NbNd3O7 (C222_1) by r2SCAN -> volume per atom 14.7 A^3/atom [expt.: NbNd3O7 (Cmcm): volume = 14.20 Å³/atom (diffraction)]
Be2Co3Cu2Ga2 (I4/mmm) by r2SCAN -> volume per atom 10.5 A^3/atom
CrF6Y (R-3) by r2SCAN+U -> volume per atom 10.7 A^3/atom
B5Mg (C2/m) by r2SCAN -> volume per atom 9.6 A^3/atom
Rh2IrPt4Cu2 (Immm) by r2SCAN+rVV10 -> volume per atom 13.9 A^3/atom
NaPSn (P6_3mc) by r2SCAN -> volume per atom 25.6 A^3/atom
ordered Mg0.5Zn0.5GeO3 (R3) by HSE06 -> volume per atom 9.8 A^3/atom
ordered Rb0.5Li0.5F (I-42d) by r2SCAN -> volume per atom 15.2 A^3/atom [expt.: Rb0.5Li0.5F (C2/c): volume = 15.92 Å³/atom (diffraction)]
YRhBi (F-43m) by r2SCAN+rVV10 -> volume per atom 24.0 A^3/atom
FO3Ti2 (Pnnm) by r2SCAN+rVV10 -> volume per atom 10.4 A^3/atom
BC7Ca (P-6m2) by PBEsol -> volume per atom 10.8 A^3/atom
LaMgSiAs (P-3m1) by PBEsol -> volume per atom 22.6 A^3/atom
B4ScV (Cmmm) by r2SCAN -> volume per atom 9.2 A^3/atom
RuSc3Te2Y3 (P-62m) by PBE -> volume per atom 24.6 A^3/atom
AsAu2K (P4/nmm) by r2SCAN -> volume per atom 26.4 A^3/atom
AuIn4LiPt (P4/mmm) by r2SCAN -> volume per atom 20.1 A^3/atom
SnSe2 (R-3m) by HSE06+D3 -> volume per atom 25.2 A^3/atom [expt.: SnSe2 (P-3m1): volume = 25.73 Å³/atom (diffraction)]
B4MoU (P6/mmm) by PBE -> volume per atom 9.9 A^3/atom
CaGa2Al2 (I4/mmm) by r2SCAN -> volume per atom 19.7 A^3/atom [expt.: volume = 20.16 Å³/atom (diffraction)]
Bi2F5HgSn (P-1), nonmagnetic calculation by r2SCAN -> volume per atom 20.6 A^3/atom
Li2ZrF6 (P-31m) by r2SCAN -> volume per atom 10.9 A^3/atom [expt.: volume = 11.12 Å³/atom (diffraction)]
Na5P3Si (C2/m) by r2SCAN -> volume per atom 22.6 A^3/atom
AgNO3 (R3m) by r2SCAN+rVV10 -> volume per atom 11.8 A^3/atom [expt.: AgNO3 (Pbca): volume = 12.97 Å³/atom (diffraction)]
ordered Sn0.5Ge0.5S (Pmc2_1) by HSE06 -> volume per atom 23.3 A^3/atom
colquiriite-type CaF6GaLi by r2SCAN -> volume per atom 12.1 A^3/atom
AsAu2Ba2Si (P-6m2) by r2SCAN -> volume per atom 27.5 A^3/atom
BrFY (P4/nmm) by r2SCAN+rVV10 -> volume per atom 19.9 A^3/atom
CdO4Sb2 (C2/m) by r2SCAN+rVV10 -> volume per atom 15.9 A^3/atom
Pb2RbSbTe (R3m) by r2SCAN+rVV10 -> volume per atom 37.4 A^3/atom
LiCuZrS3 (P21/m) by r2SCAN+rVV10 -> volume per atom 18.0 A^3/atom
Li3GaN2 (lithium gallium nitride) (Ia-3) by HSE06 -> volume per atom 9.1 A^3/atom [expt.: volume = 9.20 Å³/atom (diffraction)]
CaCuAs (P63/mmc) by r2SCAN -> volume per atom 19.8 A^3/atom